DFT results

Cr₂SeS₂ (Immm); r2SCAN; shear modulus: 48.9 GPa; Young's modulus: 122 GPa; Poisson ratio: 0.25; density: 4.32 g/cm³; hydrostatic bulk modulus: 79.5 GPa; universal anisotropy index: 0.96
europium perchlorate (Eu(ClO₄)₃) (P6₃/m); r2SCAN; shear modulus: 16.0 GPa; Young's modulus: 40.3 GPa; Poisson ratio: 0.26; density: 3.44 g/cm³; hydrostatic bulk modulus: 24.9 GPa; universal anisotropy index: 1.3
IrCo₃Sc₄ (Pmmm); r2SCAN; shear modulus: 72.0 GPa; Young's modulus: 179 GPa; Poisson ratio: 0.24; density: 7.20 g/cm³; hydrostatic bulk modulus: 116 GPa; universal anisotropy index: 0.03
SmKP₂S₆ (P2₁); r2SCAN; shear modulus: 12.7 GPa; Young's modulus: 31.9 GPa; Poisson ratio: 0.25; density: 3.01 g/cm³; hydrostatic bulk modulus: 19.8 GPa; universal anisotropy index: 1.2
ScZnGa (P63/mmc); r2SCAN; shear modulus: 67.7 GPa; Young's modulus: 163 GPa; Poisson ratio: 0.20; density: 5.76 g/cm³; hydrostatic bulk modulus: 88.0 GPa; universal anisotropy index: 0.33
lithium hexafluoroaluminate (Li₃AlF₆) (Pna2₁); r2SCAN; shear modulus: 38.6 GPa; Young's modulus: 97.2 GPa; Poisson ratio: 0.26; density: 2.87 g/cm³; hydrostatic bulk modulus: 66.4 GPa; universal anisotropy index: 0.20
Sn₂In₂Sr (R3̄m); r2SCAN; shear modulus: 12.1 GPa; Young's modulus: 32.6 GPa; Poisson ratio: 0.35; density: 6.14 g/cm³; hydrostatic bulk modulus: 34.2 GPa; universal anisotropy index: 0.97
PdKF₆ (R3̄m); r2SCAN; shear modulus: 11.3 GPa; Young's modulus: 29.4 GPa; Poisson ratio: 0.30; density: 3.72 g/cm³; hydrostatic bulk modulus: 25.0 GPa; universal anisotropy index: 0.92
orpiment (As2S3) (P21/c); r2SCAN+rVV10; shear modulus: 13.9 GPa; Young's modulus: 34.2 GPa; Poisson ratio: 0.23; density: 3.46 g/cm³; hydrostatic bulk modulus: 15.2 GPa; universal anisotropy index: 4.1; vs expt.: density 3.5 g/cm³ (orpiment), bulk modulus 13.3 GPa (monoclinic alpha (orpiment), 300 K, high-pressure powder XRD); As2S3 (amorphous): shear modulus 6 GPa, Young's modulus 15.9 GPa (298 K); As2S3 (amorphous, glass): Poisson's ratio 0.296
C₁₀H₈F₂O₂ (P1̄); r2SCAN+rVV10; shear modulus: 7.0 GPa; Young's modulus: 18.3 GPa; Poisson ratio: 0.30; density: 1.72 g/cm³; hydrostatic bulk modulus: 14.6 GPa; universal anisotropy index: 2.2
CuRhMg₃ (Cmcm); r2SCAN; shear modulus: 36.0 GPa; Young's modulus: 93.0 GPa; Poisson ratio: 0.29; density: 4.90 g/cm³; hydrostatic bulk modulus: 72.2 GPa; universal anisotropy index: 3.2
RhSn2 (I4/mcm); r2SCAN; shear modulus: 54.8 GPa; Young's modulus: 143 GPa; Poisson ratio: 0.31; density: 9.56 g/cm³; hydrostatic bulk modulus: 123 GPa; universal anisotropy index: 0.38; vs expt.: RhSn2 (CoGe2 type): density 9.39 g/cm³ (low-temperature form)
ZrScY₂N₄ (P2/m); r2SCAN; shear modulus: 150 GPa; Young's modulus: 362 GPa; Poisson ratio: 0.20; density: 5.89 g/cm³; hydrostatic bulk modulus: 203 GPa; universal anisotropy index: 0.00
Rb3Fe2Cl9 (P-3m1); r2SCAN+U+rVV10; shear modulus: 14.2 GPa; Young's modulus: 35.8 GPa; Poisson ratio: 0.26; density: 3.21 g/cm³; hydrostatic bulk modulus: 24.8 GPa; universal anisotropy index: 0.43
ZnNi₃Sc₃ (Cmcm); r2SCAN; shear modulus: 37.2 GPa; Young's modulus: 100 GPa; Poisson ratio: 0.35; density: 5.60 g/cm³; hydrostatic bulk modulus: 112 GPa; universal anisotropy index: 0.28
GaInCu₆ (Pmm2); r2SCAN; shear modulus: 38.3 GPa; Young's modulus: 105 GPa; Poisson ratio: 0.37; density: 9.04 g/cm³; hydrostatic bulk modulus: 136 GPa; universal anisotropy index: 1.5